Calculated properties

Within HLE17, Cs4IrS4 in C2/m (-1.5% uniaxial strain along [100]) (remark: not the ground state) is found to have a net moment of 0.3 μB/atom.

Within DFT-r2SCAN, Mg₂Zn₃S₂Te₃ in R3m, #160 is found to have a hole mass (harmonic mean over directions) of 0.330 m_e.

HfZrIr₂Co₂In₂ in P-4m2, #115 was studied in DFT-HSE06, where its calculated band gap equals 0.0 eV.

Within SevenNet-0 (machine-learned potential), Rb₅CuO₂Te in P4/mmm, #123 is found to have a lowest optical phonon at the zone centre (negative if imaginary) of 41.10 cm⁻¹.

beryllium selenide in P-3m1, #164 (on the lattice of BeS) was studied in GLLB-SC, where its mean electron mass equals 0.49 m_e.

V6Cr5Ga in Immm was studied in HISS, where its density of states within about 0.4 eV of the Fermi level equals 0.612 states/eV per atom.

C₁₆H₁₁ISe in P1, #1 was studied in DD-r2SCANH, where its calculated band gap equals 2.8 eV.

Cr₂Se₂ClI in Pmm2, #25 (+1% biaxial strain in the (001) plane) was studied in DFT-r2SCAN, where its largest spin moment on one atom equals 3.166 μB.

Within DFT (LDA), AgCuHgSnSe₄ in Aem2, #39 is found to have a density of states within about 0.4 eV of the Fermi level of 0.331 states/eV per atom and an energy relative to the I-4 order of 52.34 meV/atom.

HfZrIr₂Co₂Tl₂ in P-4m2, #115 was studied in DFT-r2SCAN, where its transverse speed of sound in a polycrystal equals 2.026 km/s and its elastic Debye temperature equals 264.1 K.

Within optPBE-vdW, Ni₂AuCuIn₈ in P422, #89 is found to have an energy of formation of -0.1 eV/atom.

Fe₃CuO in Pm-3m, #221 was studied in DFT-PBEsol, where its calculated band gap equals 0.0 eV.

Within DFT-PBEsol, Sc₄GaSeS₂ in P2/m, #10 is found to have a density of states within about 0.2 eV of the Fermi level of 0.425 states/eV per atom, a shear modulus (Hill average) of 52.20 GPa, a Young's modulus (Hill average) of 131.8 GPa, a Poisson's ratio (Hill average) of 0.262, a longitudinal speed of sound in a polycrystal of 6.056 km/s and a transverse speed of sound in a polycrystal of 3.437 km/s.

Within DFT-HSE06, TaNbSn₄ in I422, #97 is found to have a density of states within about 0.2 eV of the Fermi level of 0.490 states/eV per atom.

Within DFT-HSE06, Pb₃SnS₃Se in R3m, #160 is found to have a calculated smallest direct gap of 0.548 eV.

Within DFT-r2SCAN, Mn₂AgAl₃ in P4/mmm, #123 is found to have a density of states within about 0.2 eV of the Fermi level of 0.373 states/eV per atom, a spin polarisation near the Fermi level of -9.77 % and a largest spin moment on one atom of 3.067 μB.

Cs2NaSbF6 in Fm-3m was studied in DFT-HSE06, where its calculated smallest direct gap equals 5.640 eV and its median energy of the optical transitions equals 13.25 eV.

Within DFT-PBEsol, 27H-carborundum is found to have a volume of 10 Å³/atom. Measurements on SiC (R3m) find a volume of 10.33 Å³/atom (diffraction).

Within PET-OMAD-S (machine-learned potential), TiGeSe in P4/nmm is found to have an elastic constant C44 of 67.92 GPa, a Poisson's ratio (Hill average) of 0.243, a longitudinal speed of sound in a polycrystal of 5.515 km/s, a transverse speed of sound in a polycrystal of 3.212 km/s and an elastic Debye temperature of 416.2 K.

Ag₂HgSnS₂Se₂ in Fmm2, #42 was studied in r2SCAN+D3(BJ), where its onset of strong absorption (10 per μm) equals 1.557 eV, its reflectance at 589 nm equals 25.17 %, its refractive index at 589 nm equals 2.776, its refractive index at 193 nm equals 2.101 and its extinction coefficient at 193 nm equals 1.674.

PtPd₃Co₄ in I4/mmm, #139 was studied in rMS-RPBEl, where its volume equals 13 Å³/atom.

Within PET-MAD-S 1.6 (machine-learned potential), MgCd3Se2Te2 in Cmm2 is found to have a volume of 31 Å³/atom.

Within DFT-HSE06, Be3Zn3S4Te2 in P3m1 is found to have an energy of formation of -0.8 eV/atom.

Within SCAN, Rb₅AuO₂Se in P4/mmm, #123 (remark: doubtful) is found to have a hole mass (harmonic mean over directions) of 2.196 m_e.